Calculated properties

| crystal | space group | case | method | remark | calculated bandgap energy [eV] | experiment |
|---|---|---|---|---|---|---|
| RbHS | Cmcm, #63 | at a pressure of 3 GPa | HSE | - | 4.4 | - |
| rock-salt InN | Fm-3m | - | DFT-LDA | doubtful: the gap is so narrow that the bands may be crossed or inverted | 0.1 | InN (P63mc): band gap 0.71 eV (10 K) |